Simulation summary

Compound & Space group & System & Theory & Remark & Result & experiment \\
\hline
rhombohedral LaEuN₂ & R-3m, rhombohedral & - & r2SCAN & - & largest atomic moment 6.24 μB; magnetisation 1.01 T; size of the spin polarisation at Fermi level 100 %; lead of parallel spins over the best other order 9 meV per magnetic atom & - \\
MoS2, doped with 10^20.32 cm⁻³ Nb, grown at 1100 °C with anion share 0.85 & - & - & VASP (PBEsol) & in holes, at the solubility limit & log10 of the doping limit per cm³ 20.98 & - \\
I-Cu2WS4 & I-42m & - & HSE06+D3 & - & calculated band gap 2.27 eV & band gap = 2.1 eV (powder, diffuse reflectance) \\
monoclinic YTaON₂ & Cc, monoclinic & (211) surface & r2SCAN & - & surface energy 1.77 J/m² & - \\
Cl–Si(NH)–O–Si–OH dimer under +2% strain & - & - & Quantum ESPRESSO (PBE, equivalent core) & - & N 1s shift -1.21 eV; Si 2p shift of the right atom 1.79 eV & - \\
tetragonal BaYSb & I4/mmm, tetragonal & - & r²SCAN+rVV10 & - & volume 35.8 Å³ per atom & - \\
alpha-titanium & P6₃/mmc, hexagonal & - & r2SCAN & - & calculated band gap 0.00 eV & band gap = 0 eV (a metal, no gap) \\
BaAl3 & I-4m2 & interstitial H & r2SCAN & - & binding energy of one added H atom 0.62 eV; volume that one added H atom takes up -1.0 Å³; change of the cell's net moment with one H atom added -0.35 μB & - \\
monoclinic GdMo₂SbO₉ & C2/c, monoclinic & - & r2SCAN & - & density 4.93 g/cm³; energy above competing phases -6 meV/atom; cohesive energy 5.71 eV/atom & - \\
monoclinic Cu₂ZnSiO₄ & C2/c, monoclinic & - & r2SCAN & - & electronic permittivity by r2SCAN 5.48 & - \\
tetragonal Th₂Rh & I4/mcm, tetragonal & (211) surface & r2SCAN & - & work function 3.34 eV & - \\
tetragonal CsCaAl₆Ge₂ & P4/mmm, tetragonal & (001) surface & PBE & - & surface energy 0.18 J/m² & - \\
TlZrTe2 & R3m & (01-18) surface & r²SCAN+rVV10 & - & surface energy 0.45 J/m² & - \\
rhombohedral potassium hexafluoroiodate(V) & R-3, rhombohedral & - & vdW-DF-cx & - & energy of formation -2.01 eV per atom & - \\
NiAs-type ScTe & P63/mmc & (10-11) surface & PBE & - & work function 2.78 eV & - \\
orthorhombic CsIn₂F₇ & Cmmm, orthorhombic & - & r2SCAN & - & energy of formation -2.90 eV per atom & - \\